Simulation summary

Compound; Symmetry; System; Theory; Remark; Result; observed
Ti3AlC; Pm-3m; +2.4% biaxial strain in the (001) plane; HSE06; -; "D(E) averaged from about 0.2 eV below to about 0.2 eV above E_F 0.484 states/eV per atom; strain energy 19.50 meV/atom; mean in-plane stress σ_∥ (positive = tensile) 8.512 GPa"; -
Al4AsBi2Sb; P2/m, No. 10; -; rev-vdW-DF2; doubtful; D(E) averaged from about 0.2 eV below to about 0.2 eV above E_F 0.504 states/eV per atom; -
ordered Sn2.5Si0.5Pb2; R3m, No. 160; -; LDA; -; D(E) averaged from about 0.2 eV below to about 0.2 eV above E_F 0.130 states/eV per atom; -
As2In5PSb2; C2/m, No. 12; +4.5% shear, axes [001] and [010]; HSE06; -; "D(E) averaged from about 0.2 eV below to about 0.2 eV above E_F 0.373 states/eV per atom; strain energy 4.156 meV/atom; shear stress 1.218 GPa"; -
Al3IrNiRu; P4mm, No. 99; -; HSE03; -; D(E) averaged from about 0.2 eV below to about 0.2 eV above E_F 0.203 states/eV per atom; -
AgBa2Cu; R3m, No. 160; -; PBEsol; -; "D(E) averaged from about 0.2 eV below to about 0.2 eV above E_F 0.678 states/eV per atom; average Fermi velocity 3.678 10⁵ m/s"; -
B20 manganese silicide; -; -; PBEsol+SOC; -; "D(E) averaged from about 0.2 eV below to about 0.2 eV above E_F 0.688 states/eV per atom; largest on-site spin moment 1.044 Bohr magnetons; magnitude of the largest atomic orbital magnetic moment 0.033 Bohr magnetons"; ordered moment 0.4 μB (B20, for Mn, approximate, low-temperature helical phase)
Ba2FeO6W; Fm-3m, No. 225; -; PBEsol+SOC; -; "D(E) averaged from about 0.2 eV below to about 0.2 eV above E_F 0.251 states/eV per atom; largest on-site spin moment 3.649 Bohr magnetons; magnitude of the largest atomic orbital magnetic moment 0.099 Bohr magnetons"; Ba2FeO6W (I4/m): ordered moment 3.49 μB (for Fe, 10 K, neutron powder diffraction)
LaPt2PdSi2; P-3m1; -; AM05; -; D(E) averaged from about 0.2 eV below to about 0.2 eV above E_F 0.456 states/eV per atom; -
BaPd2Sn; R-3m; on the lattice of BaRh2Sn; r²SCAN+D3(BJ)-ATM; -; "D(E) averaged from about 0.2 eV below to about 0.2 eV above E_F 0.572 states/eV per atom; average Fermi velocity 6.202 10⁵ m/s"; -
CuHfIr; Cmcm, No. 63; -; PBEsol; -; "D(E) averaged from about 0.2 eV below to about 0.2 eV above E_F 0.558 states/eV per atom; modulus of rigidity (Hill average) 71.74 GPa; isotropic Young's modulus in the Voigt–Reuss–Hill (VRH) scheme 192.4 GPa; Poisson's ratio (Voigt–Reuss–Hill average) 0.341; longitudinal acoustic velocity (polycrystalline average) 4.418 km s⁻¹; speed of sound (shear waves, polycrystal) 2.172 km s⁻¹"; -
Al2RuY; Cmcm, No. 63; -; HSE12s; -; D(E) averaged from about 0.2 eV below to about 0.2 eV above E_F 0.562 states/eV per atom; -